Computed values

r2SCAN+rVV10 predicts that chalcopyrite CuFeSe₂ has a volume of 20.8 Å³/atom. Experiment gives CuFeSe2 (P-42c) a volume of 21.12 Å³/atom (diffraction).

r2SCAN+U gives nickel oxide (NiO) in Fm3̄m, no. 225 a volume of 9.2 Å³/atom. When NiO (Fm-3m) is measured, the volume is 9.12 Å³/atom (diffraction).

r2SCAN predicts that MgCl2 in P42/mnm has a volume of 21.9 Å³/atom. In the lab, MgCl2 (P-3m1) shows a volume of 22.68 Å³/atom (diffraction).

r2SCAN+rVV10 gives CsInS2 in C2/c a volume of 31.5 Å³/atom.

r2SCAN+rVV10 gives Ag₂SrSiSe₄ in I222, no. 23 a volume of 24.6 Å³/atom.

r2SCAN predicts that Zr2Si3 in Pmmn has a volume of 17.1 Å³/atom.

r2SCAN+rVV10 predicts that Sb₂SiO₅ in C2/c, no. 15 has a volume of 13.7 Å³/atom.

PBEsol gives rubidium iridium lead hydride (RbIrPbH₆) in F4̄3m, no. 216 a volume of 13.2 Å³/atom.